Relaxed structures from a DFT study of interstitial P in MgAl2O4 (Fd-3m)

They can include metastable forms and reference structures, such as a clean host or a free molecule. Learned potentials proposed many of the starting structures, and made any amorphous part.

A periodic cell (Al24Mg12O48P, charge -3), relaxed in r2SCAN with forces of up to 0.39 eV/Å left:
85
Lattice="-8.0847 -4.0424 4.0424 -4.0424 4.0424 8.0847 -4.0424 8.0847 -4.0424" pbc="T T T"
Al -4.01 6.08 -2.095
O -5.917 6.134 -1.991
O -4.103 6.173 -0.209
O -5.882 7.922 -0.226
Al -2.097 1.883 -0.122
O -9.944 3.972 -0.097
Al -6.005 6.026 -0.077
Al -8.029 4.056 -0.017
O -6.12 4.083 0.007
O -3.956 1.891 0.115
O -7.892 5.914 0.138
Mg -11.099 5.209 0.874
Mg -6.819 9.059 1.016
Mg -7.13 1.049 1.11
O -2.002 1.806 1.704
O -5.942 5.787 1.762
Al -1.983 -0.044 1.903
O -3.922 0.098 1.913
O -10.207 1.96 1.933
Al -5.895 3.996 1.902
O -7.849 4.089 1.919
Al -10.091 0.005 2.041
Al -3.897 2.001 2.035
O -12.172 3.937 2.035
O -4.04 3.911 1.994
Al -10.408 7.708 2.035
Al -7.892 5.986 2.086
O -8.203 -0.145 2.194
O -5.879 2.123 2.176
O -9.849 5.961 2.281
O -7.316 7.651 2.413
Mg -9.148 3.124 2.999
Mg -5.244 7.089 2.999
Mg -5.056 -0.869 3.265
O -3.274 2.377 3.684
O -8.44 -2.195 3.758
O -5.797 4.042 3.772
O -10.055 -0.162 3.911
O -9.942 7.896 3.901
Al -12.125 4.055 3.955
Al -3.883 4.069 3.966
Al -7.952 8.031 4.038
Al -8.215 -0.146 4.069
O -8.111 1.821 4.071
Al -6.326 2.325 4.059
O -12.047 5.972 4.1
Al -10.022 5.991 4.113
O -8.142 6.039 4.073
O -7.93 9.977 4.116
O -10.272 4.123 4.209
O -5.989 8.295 4.3
O -6.661 -0.923 4.367
Mg -11.096 1.061 4.989
Mg -11.123 9.1 4.955
P -5.009 0.974 5.088
Mg -7.034 4.81 5.168
O -6.674 2.893 5.772
O -12.131 4.19 5.934
O -3.881 4.154 5.864
O -7.952 8.202 5.928
O -10.322 5.998 5.954
Al -12.152 6.127 6.041
O -8.139 0.179 6.053
Al -8.242 2.126 6.076
Al -10.277 4.084 6.143
O -6.044 6.184 6.079
O -10.095 2.199 6.189
O -13.976 6.262 6.204
O -12.202 8.031 6.164
O -8.512 4.173 6.27
Mg -5.046 2.886 6.843
Mg -9.044 7.005 6.989
Mg -9.385 -1.089 7.135
O -8.242 2.203 7.962
O -12.196 6.221 7.989
O -10.123 3.967 8.064
O -6.255 4.018 8.114
Al -8.159 4.057 8.1
Al -14.107 6.105 8.1
O -10.072 0.32 8.242
O -12.029 1.962 8.164
Al -10.135 2.119 8.16
O -10.215 1.994 10.048
Al -10.074 0.096 10.115
Al -12.166 1.99 10.064

A periodic cell (Al24Mg12O48P, charge -1), relaxed in r2SCAN with forces of up to 0.43 eV/Å left:
85
Lattice="-8.0847 -4.0424 4.0424 -4.0424 4.0424 8.0847 -4.0424 8.0847 -4.0424" pbc="T T T"
Al -4.06 6.034 -2.053
O -5.954 6.12 -1.954
O -5.883 7.894 -0.164
Al -2.018 1.964 -0.083
O -9.988 3.948 -0.076
O -4.136 6.121 -0.145
O -3.943 1.884 0.01
Al -8.084 4.048 0.026
Al -6.061 6.036 -0.038
O -6.166 4.161 0.124
O -7.972 5.946 0.141
Mg -7.099 0.997 1.01
Mg -11.16 5.068 0.979
Mg -6.647 8.607 1.48
O -3.885 -0.021 1.684
O -2.109 1.812 1.743
Al -2.013 -0.052 1.917
O -10.233 1.881 1.889
Al -4.063 1.927 1.903
O -7.976 4.157 1.946
O -6.173 5.994 1.923
Al -6.048 4.042 2.025
O -8.229 -0.103 2.122
O -6.047 2.178 2.069
O -12.225 3.886 2.081
O -4.157 3.901 2.119
Al -8.143 6.02 2.064
O -10.057 6.127 2.158
O -8.251 7.837 2.285
Mg -9.16 3.039 3.005
Mg -4.957 -0.855 3.098
Mg -4.998 6.996 3.105
O -8.228 -1.926 3.898
O -10.043 -0.145 3.89
O -3.01 2.563 3.917
O -5.915 3.947 3.935
Al -12.137 4.016 3.995
Al -3.894 4.114 4.038
O -8.263 6.097 4
O -10.071 7.939 3.972
Al -8.163 -0.046 4.067
O -8.099 1.895 4.144
Al -6.268 2.073 4.052
O -10.275 4.127 4.149
Al -10.172 6.044 4.051
Al -8.15 8.029 4.087
O -6.188 8.172 4.099
O -7.989 9.957 4.135
O -6.321 0.038 4.208
P -4.194 1.428 4.151
O -12.063 5.931 4.157
Mg -11.12 0.975 5.036
Mg -11.203 9.115 5.013
Mg -7.078 5.022 5.056
O -3.861 4.186 5.943
O -7.985 8.159 5.942
O -8.125 0.044 5.973
O -6.375 1.865 6.02
Al -10.155 4.031 6.048
O -12.117 4.141 5.952
O -10.269 5.928 5.96
Al -6.072 8.061 6.037
Al -6.163 -0.03 6.095
Al -8.203 1.957 6.079
O -8.259 3.917 6.096
Al -12.14 6.08 6.081
O -5.942 6.168 6.109
Al -14.095 8.145 6.08
O -10.075 2.149 6.171
O -12.199 7.984 6.229
O -13.996 6.194 6.252
Mg -5.005 2.919 6.902
Mg -9.143 7.065 7.051
Mg -9.311 -1.093 7.151
O -8.2 2.185 7.924
O -10.021 3.975 7.938
Al -8.035 4.022 7.954
O -6.125 4.105 8.023
O -12.236 6.183 8.01
Al -14.156 6.082 8.098
O -11.953 1.933 8.233
Al -10.05 2.133 8.165
O -9.96 0.374 8.291
Al -12.085 2.037 10.13
O -10.193 2.033 10.095

A periodic cell (Al24Mg12O48P, charge +1), relaxed in r2SCAN with forces of up to 0.26 eV/Å left:
85
Lattice="-8.0847 -4.0424 4.0424 -4.0424 4.0424 8.0847 -4.0424 8.0847 -4.0424" pbc="T T T"
Al -4.002 6.034 -2.002
O -5.846 6.272 -1.936
O -9.94 3.929 -0.166
O -4.107 6.215 -0.128
O -5.898 8.004 -0.084
Al -2.037 2.08 -0.001
Al -8.026 4.07 0.009
O -7.816 5.977 0.048
Al -5.982 6.079 -0.02
O -3.897 1.882 0.135
O -6.081 4.189 0.099
Mg -11.765 4.426 0.207
Mg -7.041 9.133 1.01
Mg -7.031 1.023 1.057
O -9.945 6.319 1.331
O -10.233 1.892 1.901
O -2.129 1.95 1.942
O -7.849 4.206 1.897
O -6.077 6.006 1.908
Al -7.929 6.121 1.938
O -3.903 0.103 1.955
Al -4.022 2.042 2.049
Al -5.983 4.084 2.008
O -8.237 -0.088 2.079
Al -2.034 0.076 2.084
O -5.914 2.193 2.11
O -4.105 3.96 2.15
O -8.21 8 2.091
O -12.123 4.187 2.179
P -10.413 5.093 2.284
Mg -9.113 3.092 2.979
Mg -5.085 -1.049 3.129
Mg -5.044 7.069 3.134
O -8.246 -1.854 3.881
O -10.044 -0.08 3.9
O -5.933 3.968 3.947
O -8.259 6.173 3.85
O -10.032 7.954 3.854
Al -8.113 0.043 3.997
O -6.223 0.237 4.013
Al -6.104 2.073 3.987
O -4.152 2.162 3.961
Al -8.116 8.09 3.993
O -8.035 1.962 4.131
Al -4.021 4.045 4.064
O -6.24 8.219 4.129
Al -12.127 4.051 4.238
O -7.981 10.16 4.163
Al -10.176 6.112 4.264
O -10.244 3.993 4.382
O -12.088 5.957 4.358
Mg -7.131 5.056 5.026
Mg -11.077 1.059 5.079
Mg -11.052 9.117 5.096
Al -6.095 0.031 5.928
O -7.987 0.095 5.911
O -6.234 1.887 5.882
O -8.031 8.205 5.894
Al -6.088 8.084 6.039
Al -8.112 2.013 6.057
O -12.014 4.151 6.113
O -3.929 4.163 6.098
O -10.187 5.947 6.073
O -6.003 6.192 6.138
Al -14.073 8.079 6.06
O -8.161 3.927 6.236
Al -10.094 4.007 6.194
Al -12.132 6.056 6.189
O -14.03 6.166 6.22
O -12.164 7.976 6.2
O -9.976 2.096 6.278
Mg -5.201 2.943 6.965
Mg -9.04 -1.027 7.112
Mg -9.03 7.074 7.126
O -8.129 2.126 8.008
O -12.212 6.191 8.047
Al -10.064 2.001 8.147
O -9.957 3.913 8.058
Al -8.057 4.027 8.139
Al -14.115 6.077 8.097
O -10.199 0.085 8.247
O -11.999 1.882 8.24
O -6.019 4.187 8.239
O -10.201 1.903 10.019
Al -12.14 2.069 10.087

A periodic cell (Al24Mg12O48P, charge +3), relaxed in r2SCAN with forces of up to 0.35 eV/Å left:
85
Lattice="-8.0847 -4.0424 4.0424 -4.0424 4.0424 8.0847 -4.0424 8.0847 -4.0424" pbc="T T T"
Al -4.044 6.091 -2.045
O -6.035 6.197 -1.917
O -9.971 3.94 -0.087
O -4.138 6.172 -0.15
O -5.9 7.986 -0.135
O -3.953 1.946 0.033
Al -2.044 2.025 -0.038
Al -8.053 3.993 0.03
Al -6.019 6.046 -0.012
O -6.113 4.158 0.167
O -7.937 5.839 0.16
Mg -7.049 1.011 1.032
Mg -11.108 5.092 0.97
Mg -6.24 8.479 1.7
O -3.949 0.151 1.754
O -8.25 8.147 1.847
O -10.216 1.883 1.863
O -2.185 1.924 1.882
Al -4.075 2.028 1.888
O -6.17 6.083 1.923
Al -10.113 0.012 2.033
Al -2.01 0.042 1.968
Al -6.044 4.049 2.04
O -7.938 4.123 1.973
Al -8.111 5.958 2.009
O -8.209 -0.081 2.143
O -12.233 3.944 2.082
O -9.984 6.227 2.111
O -5.963 2.151 2.183
O -4.145 3.889 2.219
Mg -4.571 -1.455 2.597
Mg -9.152 3.016 3.012
Mg -4.925 6.98 3.156
O -8.21 -1.859 3.94
O -10.06 -0.102 3.921
O -8.179 6.255 3.855
O -9.948 7.992 3.901
O -6.217 8.226 3.939
Al -8.226 0.01 4.041
O -5.941 3.978 3.968
Al -12.101 4.062 3.975
Al -10.109 6.057 4.024
O -8.05 1.89 4.149
O -4.281 1.927 4.053
Al -6.26 2.186 4.068
Al -4.025 4.082 4.108
O -10.229 4.162 4.144
O -11.992 5.989 4.131
Al -8.096 8.122 4.126
O -7.999 9.993 4.142
O -6.054 0.228 4.247
P -4.404 0.339 4.254
Mg -11.071 9.069 4.976
Mg -11.162 0.994 5.066
Mg -7.111 5.108 5.057
O -8.049 0.1 5.939
O -12.143 4.177 5.93
O -10.218 5.964 5.923
O -7.969 8.202 5.94
O -6.28 1.936 5.979
O -3.936 4.144 5.975
Al -8.169 2.036 6.079
O -8.234 3.934 6.127
Al -10.145 4.05 6.058
Al -12.09 6.142 6.052
O -5.949 6.215 6.133
Al -6.244 0.024 6.165
O -10.051 2.134 6.178
O -13.988 6.234 6.18
O -12.203 8.062 6.187
Mg -9.122 7.101 7.048
Mg -9.169 -1.055 7.091
Mg -5.067 3.028 7.055
O -10.032 3.939 7.938
O -8.225 2.135 8.005
Al -8.095 4.076 7.995
O -12.199 6.182 7.97
Al -10.114 2.017 8.093
O -6.174 4.182 8.139
Al -14.138 6.119 8.082
O -10.237 0.089 8.208
O -11.977 1.882 8.264
O -10.226 1.897 10.008
Al -10.12 -0.007 10.113
Al -12.107 2.033 10.148

A periodic cell (Al24Mg12O48P, charge +5), relaxed in r2SCAN with forces of up to 0.26 eV/Å left:
85
Lattice="-8.0847 -4.0424 4.0424 -4.0424 4.0424 8.0847 -4.0424 8.0847 -4.0424" pbc="T T T"
Al -3.999 6.042 -1.898
Al -6.044 8.077 -1.893
O -5.921 6.163 -1.813
Al -2.135 2.03 0.036
Al -8.078 4.076 0.043
O -10.044 4.416 0.021
Al -5.892 6.102 0.048
O -4.062 6.162 -0.018
O -5.928 7.97 -0.017
O -3.927 1.893 0.106
O -6.227 4.238 0.128
O -8.404 6.021 0.179
Mg -11.957 4.212 0.433
P -10.049 6.059 0.355
Mg -7.189 1.108 0.913
Mg -7.092 9.085 1.051
O -3.81 0.125 1.871
O -10.173 1.87 1.934
O -2.08 1.926 1.906
O -7.956 4.19 1.943
O -6.205 6.002 1.886
Al -3.977 2.031 2.039
Al -6.06 4.093 2.019
O -10.033 6.16 1.96
Al -10.068 -0.024 2.071
O -4.178 3.911 2.104
Al -10.107 8.124 2.149
O -8.052 -0.156 2.178
O -5.924 1.963 2.171
Al -8.018 6.086 2.151
O -8.221 7.988 2.231
Mg -5.57 -0.327 2.264
O -12.224 3.903 2.254
Mg -5.024 7.043 3.029
Mg -9.112 3.073 3.056
O -5.937 4.006 3.921
O -7.679 -1.963 4.03
O -9.899 -0.181 3.976
O -4.161 2.15 3.957
Al -6.058 2.195 4.023
Al -4.001 4.046 4.012
O -8.255 6.16 3.981
O -10.021 7.952 3.99
Al -8.074 0.026 4.08
O -7.903 1.874 4.11
Al -12.077 4.068 4.116
Al -8.108 8.055 4.128
O -6.079 -0.331 4.171
O -10.185 4.189 4.236
O -11.993 5.975 4.237
Al -10.123 6.056 4.247
O -6.181 8.107 4.2
O -7.938 10.147 4.211
Mg -11.039 0.977 5.108
Mg -7.056 5.101 5.106
Mg -11.128 9.122 5.16
O -6.166 1.83 5.828
O -7.929 0.108 5.942
O -7.946 8.193 5.997
Al -8.082 2.02 6.057
Al -10.085 4.057 6.134
O -11.996 4.191 6.057
O -3.891 4.161 6.062
O -10.228 5.968 6.107
Al -12.148 6.089 6.116
O -9.955 2.154 6.195
O -8.141 3.932 6.208
O -14.094 6.231 6.284
O -5.839 6.154 6.272
O -12.279 8 6.253
Mg -5.125 2.898 6.914
Mg -9.019 -1.041 7.078
Mg -9.098 7.126 7.144
Al -10.045 1.984 8.049
O -8.113 2.126 7.965
O -12.37 6.285 8.037
O -9.943 3.906 8.141
Al -7.995 4.02 8.072
Al -14.156 5.876 8.119
O -10.191 0.092 8.181
O -11.975 1.883 8.186
O -5.939 4.183 8.2
Al -10.073 0.004 10.032
O -10.173 1.903 10.013
Al -12.083 2.007 10.025

A periodic cell (Al24Mg12O48P, charge -2, atomic moments summing to 0.6 μB), relaxed in r2SCAN with forces of up to 0.30 eV/Å left:
85
Lattice="-8.0847 -4.0424 4.0424 -4.0424 4.0424 8.0847 -4.0424 8.0847 -4.0424" pbc="T T T"
Al -4.017 6.082 -2.093
O -5.923 6.148 -1.991
O -4.108 6.179 -0.204
O -5.885 7.935 -0.219
Al -2.088 1.929 -0.087
O -9.955 3.965 -0.104
Al -6.009 6.034 -0.076
Al -8.033 4.045 -0.02
O -6.123 4.098 0.008
O -3.955 1.899 0.109
O -7.895 5.902 0.125
Mg -11.077 5.192 0.9
Mg -6.856 9.031 1.027
Mg -7.115 1.045 1.088
O -2.042 1.835 1.753
O -5.967 5.816 1.775
Al -1.987 -0.027 1.92
O -3.92 0.097 1.89
O -10.215 1.958 1.917
Al -5.908 4.02 1.892
O -7.865 4.097 1.915
Al -10.085 0.012 2.046
Al -3.935 2.006 2.042
O -12.178 3.945 2.037
O -4.048 3.922 2.014
Al -7.899 5.989 2.081
Al -10.416 7.707 2.108
O -8.192 -0.128 2.193
O -5.898 2.155 2.152
O -9.861 5.974 2.287
O -7.402 7.686 2.391
Mg -9.156 3.118 2.99
Mg -5.21 7.089 3.005
Mg -5.02 -0.989 3.125
O -8.398 -2.107 3.824
O -3.42 2.352 3.757
O -5.819 4.056 3.773
O -10.049 -0.144 3.917
O -9.937 7.911 3.899
Al -6.353 2.351 4.022
Al -12.123 4.054 3.966
Al -3.91 4.09 3.969
Al -8.201 -0.126 4.071
O -8.117 1.847 4.091
O -12.03 5.975 4.106
Al -10.011 5.977 4.129
O -8.133 6.045 4.076
Al -7.944 8.015 4.053
O -7.94 9.968 4.096
O -10.264 4.119 4.207
O -6.573 -0.837 4.334
O -6.007 8.274 4.291
P -5.097 0.794 4.848
Mg -11.099 1.066 4.996
Mg -11.117 9.096 4.971
Mg -7.006 4.821 5.181
O -6.572 2.812 5.798
O -12.115 4.186 5.936
O -3.896 4.154 5.89
O -7.95 8.206 5.93
O -8.116 0.167 6.044
O -10.3 5.984 5.964
Al -12.148 6.113 6.042
Al -8.213 2.139 6.072
Al -10.254 4.07 6.136
O -6.011 6.182 6.11
O -10.08 2.184 6.195
O -8.467 4.111 6.244
O -13.992 6.241 6.191
O -12.209 8.02 6.156
Mg -5.048 2.968 6.945
Mg -9.046 7.023 7
Mg -9.356 -1.085 7.145
O -8.225 2.193 7.964
O -12.203 6.21 7.981
Al -10.129 2.101 8.138
O -10.095 3.96 8.05
Al -8.142 4.062 8.092
O -6.232 4.068 8.127
Al -14.109 6.093 8.092
O -10.1 0.29 8.231
O -12.029 1.96 8.174
O -10.223 1.965 10.028
Al -10.082 0.067 10.108
Al -12.159 2.003 10.081

A periodic cell (Al24Mg12O48P, atomic moments summing to 0.5 μB), relaxed in r2SCAN with forces of up to 0.26 eV/Å left:
85
Lattice="-8.0847 -4.0424 4.0424 -4.0424 4.0424 8.0847 -4.0424 8.0847 -4.0424" pbc="T T T"
Al -4.065 6.045 -2.068
O -5.974 6.147 -1.957
O -4.152 6.142 -0.169
O -5.904 7.922 -0.17
Al -2.006 1.964 -0.125
O -9.991 3.94 -0.087
Al -6.071 6.047 -0.054
O -3.932 1.917 -0.004
Al -8.085 4.044 0.013
O -6.176 4.162 0.123
O -7.988 5.943 0.137
Mg -7.048 1.036 1.045
Mg -11.17 5.059 0.964
O -2.028 1.859 1.688
Mg -6.48 8.429 1.65
Al -3.962 2.093 1.841
Al -2.007 -0.012 1.942
O -3.91 0.16 1.855
O -10.23 1.878 1.87
O -6.206 6.067 1.918
O -7.945 4.135 1.95
Al -6.038 4.06 2.02
O -4.182 4.067 2.034
O -8.217 -0.097 2.098
O -12.229 3.893 2.072
Al -8.166 6.006 2.056
O -5.873 2.139 2.16
O -10.075 6.089 2.165
O -8.323 7.834 2.249
Mg -9.154 3.03 3.004
Mg -5.009 -0.901 3.102
Mg -4.963 6.972 3.126
O -3.326 2.486 3.541
O -8.224 -1.943 3.86
O -10.038 -0.138 3.859
O -5.873 3.912 3.935
Al -12.139 4.017 3.984
Al -3.934 4.161 3.992
O -8.256 6.093 3.981
O -10.083 7.912 3.982
O -6.205 8.18 4.024
Al -8.179 -0.054 4.058
O -8.071 1.892 4.147
Al -6.23 1.979 4.077
Al -10.167 6.019 4.058
Al -8.175 8.033 4.069
O -7.997 9.961 4.126
O -6.35 -0.007 4.209
O -10.271 4.106 4.168
O -12.059 5.921 4.158
P -4.091 1.478 4.546
Mg -11.079 1.043 4.978
Mg -7.081 4.995 5.043
Mg -11.179 9.102 5.026
O -3.885 4.159 5.92
O -7.981 8.167 5.916
O -8.136 0.054 5.983
O -6.355 1.832 6.045
O -12.139 4.135 5.951
O -10.264 5.913 5.966
Al -6.069 8.066 6.01
Al -6.218 -0.081 6.117
Al -8.186 1.974 6.101
O -8.243 3.91 6.138
Al -10.143 4.028 6.07
Al -12.128 6.084 6.079
O -5.938 6.166 6.076
Al -14.11 8.12 6.078
O -10.057 2.148 6.197
O -13.976 6.198 6.218
O -12.206 7.985 6.215
Mg -5.036 2.949 6.953
Mg -9.14 7.087 7.03
Mg -9.292 -1.111 7.138
O -8.214 2.185 7.991
O -10.01 3.968 7.973
Al -8.074 4.047 8.03
O -12.221 6.182 8.015
O -6.179 4.099 8.07
Al -14.156 6.088 8.082
O -11.939 1.939 8.243
Al -10.053 2.089 8.161
O -10.07 0.273 8.26
Al -12.078 2.036 10.113
O -10.182 1.984 10.071

A periodic cell (Al24Mg12O48P, charge +2, atomic moments summing to 0.7 μB), relaxed in r2SCAN with forces of up to 0.17 eV/Å left:
85
Lattice="-8.0847 -4.0424 4.0424 -4.0424 4.0424 8.0847 -4.0424 8.0847 -4.0424" pbc="T T T"
Al -4.069 6.083 -2.027
O -5.997 6.213 -1.915
O -6.064 8.136 -0.18
Al -2.025 2.024 -0.1
O -9.994 3.968 -0.064
O -4.239 6.248 -0.112
O -3.947 1.919 -0.018
Al -8.096 4.05 0.028
Al -6.1 6.006 -0.036
O -6.161 4.162 0.139
O -7.978 5.944 0.14
Mg -7.065 1.007 1.005
Mg -11.15 5.085 0.996
Al -2.022 0.01 1.834
O -3.942 0.127 1.772
O -2.148 1.914 1.793
Al -4.051 2.083 1.809
O -10.241 1.912 1.919
O -6.185 6.112 1.918
Al -6.05 4.052 2.027
O -7.939 4.174 1.962
Mg -6.311 8.41 2.023
O -8.204 -0.114 2.093
O -5.932 2.135 2.121
O -12.283 3.96 2.116
O -4.157 3.974 2.092
Al -8.146 6.035 2.076
O -10.037 6.163 2.153
O -8.244 7.913 2.282
Mg -5.059 -0.998 3.015
Mg -9.138 3.064 3.02
Mg -4.901 6.919 3.181
O -3.979 2.158 3.751
O -8.213 -1.911 3.896
O -10.025 -0.111 3.885
O -5.894 3.901 3.929
Al -8.136 -0.01 4.018
Al -6.222 2.029 3.993
Al -12.119 4.09 4.004
Al -3.967 4.055 4.042
O -8.248 6.141 3.996
O -10.061 7.969 3.973
O -6.253 0.119 4.123
O -8.051 1.917 4.123
Al -10.151 6.065 4.063
Al -8.178 8.072 4.127
O -6.174 8.194 4.061
P -3.609 0.672 4.205
O -10.278 4.138 4.168
O -12.049 5.958 4.159
O -7.993 9.996 4.177
Mg -11.132 1.04 4.983
Mg -7.071 5.018 5.047
Mg -11.171 9.12 5.049
O -8.015 0.109 5.933
O -6.181 1.892 5.882
O -3.905 4.119 5.941
O -12.223 4.164 5.946
Al -8.132 2.005 6.034
O -10.279 5.914 5.971
Al -6.058 8.085 6.038
O -7.985 8.209 5.965
Al -6.123 -0.012 6.078
O -8.229 3.908 6.115
Al -10.129 4.024 6.056
Al -12.136 6.119 6.089
O -5.936 6.182 6.095
Al -14.138 8.083 6.073
O -10.051 2.13 6.161
O -14.022 6.218 6.244
O -12.223 7.997 6.212
Mg -9.129 -1.044 7.038
Mg -5.029 2.976 7.006
Mg -9.151 7.082 7.023
O -8.196 2.136 7.926
O -10.027 3.919 7.94
Al -8.099 4.038 7.982
O -12.237 6.201 8.022
Al -10.062 1.997 8.092
O -6.174 4.147 8.071
Al -14.156 6.147 8.145
O -10.169 0.094 8.194
O -11.929 1.844 8.249
O -10.184 1.898 10.007
Al -12.093 2.002 10.116

A periodic cell (Al24Mg12O48P, charge +4, atomic moments summing to 0.8 μB), relaxed in r2SCAN with forces of up to 0.49 eV/Å left:
85
Lattice="-8.0847 -4.0424 4.0424 -4.0424 4.0424 8.0847 -4.0424 8.0847 -4.0424" pbc="T T T"
Al -4.007 6.055 -1.921
Al -6.058 8.069 -1.895
O -5.928 6.151 -1.809
Al -2.009 2.043 0.034
Al -7.977 3.999 0.04
O -9.993 4.36 0.031
O -4.063 6.17 -0.03
O -5.923 7.953 -0.008
O -3.861 1.891 0.121
O -6.162 4.195 0.143
Al -5.892 6.08 0.059
O -8.207 5.965 0.192
P -9.803 5.952 0.29
Mg -11.953 4.333 0.452
Mg -7.175 1.108 0.921
Mg -7.084 9.088 1.046
O -9.954 6.161 1.842
O -3.838 0.111 1.901
O -10.184 1.891 1.915
O -2.084 1.905 1.939
O -7.938 4.168 1.94
O -6.158 5.964 1.917
Al -3.962 2.028 2.04
O -8.087 -0.119 2.134
Al -10.086 -0.017 2.06
O -5.921 2.012 2.132
O -4.154 3.909 2.128
Al -6.031 4.023 2.055
Al -7.953 6.071 2.188
O -8.203 7.973 2.213
Mg -5.61 -0.355 2.329
O -12.226 3.909 2.253
Mg -9.114 3.065 3.064
Mg -5.012 7.042 3.059
O -8.107 -1.91 3.948
O -9.959 -0.118 3.944
O -5.944 3.936 3.941
O -10.026 7.931 3.946
Al -6.063 2.058 4.038
O -4.146 2.135 3.962
Al -4.023 4.022 4.038
O -8.254 6.153 3.987
Al -8.093 0.018 4.073
O -7.963 1.906 4.147
Al -12.075 4.067 4.112
Al -8.115 8.07 4.101
O -6.137 0.071 4.166
O -10.183 4.205 4.237
O -11.986 5.979 4.235
O -6.199 8.131 4.173
O -7.944 10.162 4.199
Al -10.115 6.068 4.283
Mg -11.05 0.987 5.115
Mg -7.06 5.048 5.097
Mg -11.123 9.119 5.13
O -6.207 1.875 5.902
O -7.957 0.111 5.957
O -7.971 8.213 5.964
Al -6.078 0.054 6.108
Al -8.099 2.025 6.067
O -12 4.187 6.053
O -3.892 4.151 6.068
O -10.225 5.976 6.117
Al -12.153 6.078 6.11
O -9.984 2.163 6.215
O -8.173 3.944 6.228
Al -10.088 4.053 6.154
O -5.915 6.179 6.2
O -14.082 6.236 6.276
O -12.258 7.991 6.255
Mg -5.124 2.922 6.938
Mg -9.027 -1.041 7.075
Mg -9.029 7.097 7.15
O -8.14 2.128 7.978
O -12.358 6.254 8.022
Al -10.067 1.988 8.066
O -9.955 3.919 8.145
Al -7.99 4.029 8.093
Al -14.168 5.895 8.116
O -10.197 0.082 8.182
O -11.996 1.865 8.212
O -5.971 4.146 8.226
Al -10.075 0.007 10.019
O -10.188 1.888 9.972
Al -12.128 2.018 10.083

A periodic cell (Al24Mg12O48P, charge +5), relaxed in r2SCAN with forces of up to 0.42 eV/Å left:
85
Lattice="-8.0847 -4.0424 4.0424 -4.0424 4.0424 8.0847 -4.0424 8.0847 -4.0424" pbc="T T T"
Al -4.009 6.04 -1.978
Al -5.928 8.017 -1.984
O -5.943 6.154 -1.87
O -9.971 3.899 -0.101
O -4.105 6.174 -0.089
O -5.952 7.94 -0.1
Al -2.026 1.928 0.037
Al -8.092 3.946 -0.036
O -8.137 6.06 -0.005
Al -5.945 6.066 0.015
O -6.226 4.203 0.129
O -3.962 1.746 0.197
Mg -11.07 5.003 1.049
Mg -7.056 9.051 1.033
Mg -6.269 0.209 1.483
Mg -7.989 1.866 1.8
O -7.99 4.049 1.931
O -6.237 5.963 1.903
O -2.168 1.802 1.951
O -10.046 1.87 1.987
Al -3.997 2.099 2.046
Al -6.038 4.096 2.017
O -5.967 2.05 2.132
O -4.144 3.941 2.124
Al -10.045 8.027 2.141
O -4.185 -0.176 2.208
O -8.086 -0.139 2.16
O -12.179 3.901 2.169
O -9.96 6.143 2.17
Al -8.092 6.056 2.186
O -8.178 7.944 2.172
Mg -5.027 7.065 3.091
P -4.976 -1.123 3.167
Mg -9.211 3.138 3.295
O -8.186 -1.986 3.946
O -4.116 2.136 3.92
O -5.897 3.963 3.913
O -9.995 -0.207 3.951
O -5.906 -0.178 3.989
O -7.858 1.794 3.996
O -8.201 6.154 4.006
O -9.975 7.967 3.983
Al -8.159 -0.127 4.07
Al -5.97 2.121 4.059
Al -12.135 4.062 4.096
Al -3.977 4.053 4.066
Al -10.131 6.088 4.128
Al -8.074 8.063 4.116
O -10.278 4.23 4.229
O -12.033 5.961 4.21
O -6.171 8.143 4.229
O -7.934 9.97 4.225
Mg -11.112 0.965 5.002
Mg -7.039 5.059 5.039
Mg -11.093 9.061 5.093
O -7.874 0.035 5.871
O -6.099 1.82 5.863
Al -8.011 1.939 5.988
O -9.909 2.05 6.028
O -8.126 3.835 6.034
O -12.013 4.104 5.993
O -3.841 4.164 5.987
O -10.209 5.936 6.019
O -7.963 8.182 6.043
Al -10.12 4.043 6.055
Al -12.1 5.994 6.118
Al -14.101 7.928 6.09
Al -6.117 8.009 6.097
O -14.027 6.099 6.204
O -5.945 6.118 6.21
O -12.236 7.948 6.2
Mg -9.054 -1.057 7.072
Mg -4.996 2.967 7.093
Mg -9.117 7.03 7.153
Al -10.014 1.917 7.851
O -8.121 2.04 7.89
O -9.864 3.782 7.867
Al -7.993 3.929 7.856
O -12.227 6.123 8.013
Al -14.159 6.004 8.077
O -10.143 0.123 8.241
O -11.875 1.922 8.274
O -6.197 4.05 8.254
Al -12.195 1.955 10.146
O -9.959 2.13 10.286
